Calculated properties

With PBEsol, we obtain for CrWN₂ (P-6m2, hexagonal) a ΔEf of -0.52 eV/atom. Calculations on TaVSe₅ (Cmmm, orthorhombic) with LAK (remark: doubtful: it includes the strain energy of another functional's geometry) yield a ΔEf of -0.19 eV/atom. With PBE, we obtain for Hf3ZrO8 (Amm2) (+1.5% biaxial strain in the (001) plane) a cell length a of 3.652 Å, a unit-cell edge length b of 7.301 Å, a c-axis length of 10.43 Å, a crystal density of 9.018 g/cc, an average distance from each atom to its closest neighbor of 2.081 Å and a d_min(O–first shell) of 2.076 Å. With TPSS, we obtain for Au a volume per atom of 17.4 Å3/atom. When it is measured, the volume is 16.88 Å³/atom (293 K, diffraction). Calculations on Ge₃Si₁₁ (R3m, rhombohedral) (-1% uniaxial strain along [0001]) with revTPSS (remark: doubtful: the gap is so narrow that the bands may be inverted) yield a harmonic mean of the directional hole effective masses of 0.203 m₀. With r²SCAN+rVV10, we obtain for MoWO₅ (Amm2, orthorhombic) a density of electronic states g(E) within roughly 0.2 eV on either side of the Fermi level of 0.283 states/eV per atom. With PBE, we obtain for Sb₄Ga₃BN₈ (Pm, monoclinic) a volume per atom of 16.5 Å3/atom. With AM05, we obtain for AuCuV₂S₄ (P-6m2, hexagonal) a density of electronic states g(E) within roughly 0.2 eV on either side of the Fermi level of 0.480 states/eV per atom. With LDA, we obtain for Zr₂Sn₃S₅Se₅ (P3m1, trigonal) a theoretical minimum direct energy gap of 0.831 eV. Calculations on ZrPt2NiSi4 (Pm) with PBE yield a volume per atom of 15.7 Å3/atom. With PBEsol+D3(BJ), we obtain for NaBrF₂ (R-3m, rhombohedral) a ΔEf of -1.67 eV/atom. Calculations on GaAlN2 (P4/mmm) (-2% uniaxial strain along [001]) with PBE yield a cell length a of 2.973 Å, a c-axis length of 4.096 Å, a crystal density of 5.719 g/cc, an average distance from each atom to its closest neighbor of 2.048 Å, a d_min(Ga–first shell) of 2.048 Å and a distance from Ga to its farthest first-shell neighbor of 2.102 Å. Calculations on WNbS₃Se (P3m1, trigonal) with optB88-vdW yield a density of electronic states g(E) within roughly 0.2 eV on either side of the Fermi level of 0.468 states/eV per atom. With PBEsol, we obtain for Hf2Sn2SeS7 (P1) (+1% biaxial strain in the (001) plane) (remark: doubtful: the gap is so narrow that the bands may be inverted) a harmonic mean of the directional hole effective masses of 0.641 m₀. With PBE+D3(BJ), we obtain for CuInF₂Cl₂ (P4mm, tetragonal) (remark: doubtful) a c-axis length of 7.757 Å. Calculations on SrPbSi₂O₆ (P4/mmm, tetragonal) with MACE-MPA-0 (machine-learned potential) yield a lowest optical-branch frequency at the BZ center (negative for an imaginary mode) of 87.26 1/cm.